Calculated properties

formula; symmetry; case; theory; remark; result; experiment
NaCaMgInBr6; R3, rhombohedral; -; HSE03+SOC; -; bulk modulus B0 23 GPa; -
roquesite (copper indium disulfide); -; +3% biaxial strain in the (001) plane; vdW-DF-cx; -; "strain energy 8.445 meV/atom; average of the two in-plane principal stresses (tension taken as positive) 1.906 GPa"; -
Sc3Rh2Ag; P4/mmm; -; PBEsol+DMFT; -; "maximum dynamically screened moment of a d shell in the paramagnetic state 0.032 μ_B; largest instantaneous d-shell moment m_inst 1.188 μ_B; quasiparticle mass renormalization 1.028"; -
CuHg2AlSe2S2; Fmm2, orthorhombic; -; DFT (LDA); doubtful: it includes the strain energy of another functional's geometry; formation enthalpy -0.48 eV atom⁻¹; -
chalcopyrite zinc silicon diarsenide; I-42d, tetragonal; -; DFT-PBEsol; -; "lowest zone-center optical phonon frequency (negative if imaginary) 72.21 cm^-1; directionally averaged lattice thermal conductivity κL at 300 K 19.34 W m⁻¹ K⁻¹; lattice thermal conductivity perpendicular to the c axis at 300 K 19.69 W m⁻¹ K⁻¹; c-axis component of the lattice thermal conductivity tensor at 300 K 18.65 W m⁻¹ K⁻¹; isotropic average of the lattice thermal conductivity tensor at 300 K in the absence of isotopic disorder 20.01 W m⁻¹ K⁻¹"; thermal conductivity = 14 W/(m K) (300 K), thermal conductivity = 14 W/(m K) (298 K)
RhRu2Al3; P4/mmm, tetragonal; -; DFT (LDA); -; calculated band gap 0.00 eV; -
CuIn2PSe2; I-4m2, tetragonal; at 8 GPa; GW (G0W0@HSE06); -; calculated band gap 0.89 eV; -
Pb5C4Ge; I-4m2, tetragonal; +1% biaxial strain in the (001) plane; DFT-HSE06; -; calculated band gap 0.00 eV; -
ordered Mg0.5Cd0.25Zn0.25S; R3m, rhombohedral; -; DFT-HSE06; -; mean atomic volume 17.9 A^3/atom; -
SrAg2O2; P-3m1, trigonal; -; DFT-r2SCAN; -; "theoretical density 7.030 g/cm³; average nearest-neighbor distance 2.419 Å; length of lattice vector a 3.648 Å; c 6.873 Å; average distance from the O site to its 7 nearest neighbors 2.530 Å"; -
cubic monocalcium silicate perovskite; Pm-3m, cubic; +2% uniaxial strain along [001]; DFT-HSE06; without LO-TO splitting; highest Γ-point phonon frequency 756 cm^-1; -
SrCu2; P6/mmm; -; DFT-r2SCAN; -; "product of resistivity and electron mean free path in the ab plane 12.65 10⁻¹⁶ Ω m²; c-axis resistivity scaling figure of merit (ρ0λ) 19.51 10⁻¹⁶ Ω m²"; -
ordered Sn0.125Si0.375Ge0.5; P3m1, trigonal; at 1 GPa; MS-PBEl; -; DOS within ~0.2 eV of EF 0.078 states/eV per atom; -
ordered Ge0.5Sn0.5SSe; Cm, monoclinic; -; r²SCAN+D3(BJ); -; formation enthalpy -0.37 eV atom⁻¹; -
Ti2FeIr2PdAl2; P-4m2; -1% biaxial strain in the (001) plane; SevenNet-l3i5 (machine-learned potential); without LO-TO splitting; highest Γ-point phonon frequency 308 cm^-1; -
AgMg3Zn2; Amm2; -; HISS; -; "DOS within ~0.4 eV of EF 0.216 states/eV per atom; frequency of the highest optical mode at Γ in the computed cell 288.2 cm^-1"; -